Calculated properties

TaNbC2 (space group P-6m2) / DFT-PBE / unit-cell parameter a: 3.712 angstrom / lattice parameter c: 4.426 angstrom / D_calc: 9.364 g/cm3 / nearest-neighbor distance averaged over all atoms: 2.143 angstrom
Mg3V2Ga (space group Fd-3m, no. 227) / DFT-PBE / unit-cell parameter a: 12.21 angstrom
YSc2In2N5 (space group R-3m), +0.8% biaxial strain in the (0001) plane / DFT-PBEsol / unit-cell parameter a: 3.306 angstrom / lattice parameter c: 39.61 angstrom / D_calc: 6.357 g/cm3 / nearest-neighbor distance averaged over all atoms: 2.302 angstrom / minimum distance from Y to its nearest neighbors: 2.381 angstrom / maximum first-shell bond length around yttrium: 2.381 angstrom
K2PbCuCl6 (space group Fm-3m, no. 225), under 1 GPa / DFT-r2SCAN / unit-cell parameter a: 10.23 angstrom / D_calc: 3.487 g/cm3 / nearest-neighbor distance averaged over all atoms: 2.675 angstrom / minimum distance from Cu to its nearest neighbors: 2.399 angstrom / maximum first-shell bond length around copper: 2.399 angstrom / volume change: -2.757 %
Bi2MoN2O2 (space group P-6m2, no. 187), under 2.5 GPa / DFT-PBE / unit-cell parameter a: 3.401 angstrom / lattice parameter c: 10.36 angstrom / D_calc: 9.177 g/cm3 / nearest-neighbor distance averaged over all atoms: 2.202 angstrom / ⟨d⟩ from the Bi site to its 6 NNs: 2.547 angstrom
monoclinic Li2ZrO3 (space group C2/c, no. 15), (001) plane strained biaxially by -1.5% / DFT-PBE / unit-cell parameter a: 5.364 angstrom / unit cell dimension b: 8.941 angstrom / lattice parameter c: 5.451 angstrom / D_calc: 4.189 g/cm3 / nearest-neighbor distance averaged over all atoms: 2.075 angstrom / minimum distance from Li to its nearest neighbors: 2.053 angstrom [measured: Li2ZrO3 (C2/c): a = 5.427, b = 9.031, c = 5.423 Å (powder X-ray diffraction, on the paper's own axes); unstrained Li2ZrO3 (C2/c): density 4150 kg/m³ (298 K, theoretical density)]
Cs6OBr4 (space group R-3c, no. 167) / DFT-PBE / unit-cell parameter a: 14.01 angstrom / lattice parameter c: 17.62 angstrom / D_calc: 3.772 g/cm3 / nearest-neighbor distance averaged over all atoms: 3.196 angstrom / minimum distance from Cs to its nearest neighbors: 2.904 angstrom / maximum first-shell bond length around cesium: 2.904 angstrom
alpha-LiGaO2 (space group R-3m) / DFT-PBEsol / unit-cell parameter a: 2.916 angstrom / lattice parameter c: 14.43 angstrom / D_calc: 5.094 g/cm3 / nearest-neighbor distance averaged over all atoms: 2.038 angstrom / minimum distance from O to its nearest neighbors: 2.004 angstrom / maximum first-shell bond length around oxygen: 2.138 angstrom [measured: a = 2.911, c = 14.466 Å (powder); LiGaO2 (orthorhombic, Pna21): density 4.175 g/cm³]